Calculated properties

compound & symmetry & case & measured & functional & remark & result \\
\hline
platinum silicide (Pt$_{6}$Si$_{5}$) & P2$_{1}$/m, monoclinic & -3% uniaxial strain parallel to [010] & - & SCAN & - & D(E) averaged from about 0.4 eV below to about 0.4 eV above E$_{F}$ 0.142 states/eV per atom \\
mercury zinc selenide (Hg$_{4}$ZnSe$_{5}$) & R3m, rhombohedral & +0.5% biaxial strain parallel to (0001) & - & CHGNet 0.3.0 (machine-learned potential) & - & average volume per atom 29.4 Å³/atom \\
TaNbV3Mn & R3m & - & - & DFT-r2SCAN & - & D(E) averaged from about 0.2 eV below to about 0.2 eV above E$_{F}$ 0.422 states/eV per atom \\
InGaPSb & P3m1, trigonal & - & - & DFT-PBE & - & E$_{f}$ -0.14 eV atom⁻¹ \\
Zr$_{2}$CSi & Pmm2, orthorhombic & - & - & PET-MAD-S 1.6 (machine-learned potential) & - & E$_{f}$ -0.32 eV atom⁻¹ \\
calcium manganese oxide (CaMnO$_{2}$) & C2/m, monoclinic & -1.6% biaxial strain parallel to (001) & - & DFT-PBE & - & distance from manganese to the furthest atom in its first coordination sphere 2.270 Å; lattice strain perpendicular to the (001) planes 1.114 % \\
HfZr$_{6}$CN$_{6}$ & Cm, monoclinic & +0.75% biaxial strain parallel to (100) & - & DFT (LDA) & - & D(E) averaged from about 0.4 eV below to about 0.4 eV above E$_{F}$ 0.304 states/eV per atom; strain energy E$_{s}$ 2.292 meV/atom; direction-averaged in-plane stress σ$_{ip}$ (positive for tension) 4.359 GPa \\
silver selenide (Ag$_{2}$Se) & P2$_{1}$/c, monoclinic & in the unit cell of Ag$_{2}$Te & unstrained Ag2Se (phase not stated): band gap 0.15 eV (298 K, direct) & rSCAN & - & theoretical E$_{gap}$ 0.00 eV \\
InGa2Al2P5 & R3m & +1.5% biaxial strain in the (11-20) plane & - & DFT-PBE & - & m$_{e}$* 0.11 m_0 \\
K2PdF4 & P4/mmm & - & - & TPSS & doubtful & directionally averaged hole effective mass (harmonic mean) 1.484 m_0 \\
coesite (SiO2) & C2/c & - & SiO2 (P42/mnm): optical gap 8.75 eV (single crystal, 290 K, optical absorption threshold) & DFT-r2SCAN & - & theoretical lowest direct band-gap energy E$_{dir}$ 6.495 eV \\
magnesium indium silicide (MgIn$_{2}$Si$_{2}$) & P4mm, tetragonal & - & - & PET-OMat-S (machine-learned potential) & - & average volume per atom 25.9 Å³/atom \\
cadmium titanium tin oxide (Cd$_{2}$TiSnO$_{6}$) & R3, rhombohedral & - & - & LAK & - & m$_{e}$* 0.37 m_0 \\
manganese indium antimonide (Mn$_{2}$InSb) & P-6m2, hexagonal & - & - & SevenNet-l3i5 (machine-learned potential) & - & E$_{f}$ 0.06 eV atom⁻¹ \\
BaSrHfTiO$_{6}$ & F-43m, cubic & -2.25% biaxial strain parallel to (001) & - & GW (G0W0@PBE) & - & theoretical lowest direct band-gap energy E$_{dir}$ 4.061 eV \\
zirconium oxide (ZrO$_{2}$) & P4$_{2}$/nmc, tetragonal & ε = +1% along [110], all other strain components zero & - & DFT-PBE & - & strain energy E$_{s}$ 1.511 meV/atom; uniaxial stress (+ tensile, − compressive) 4.162 GPa \\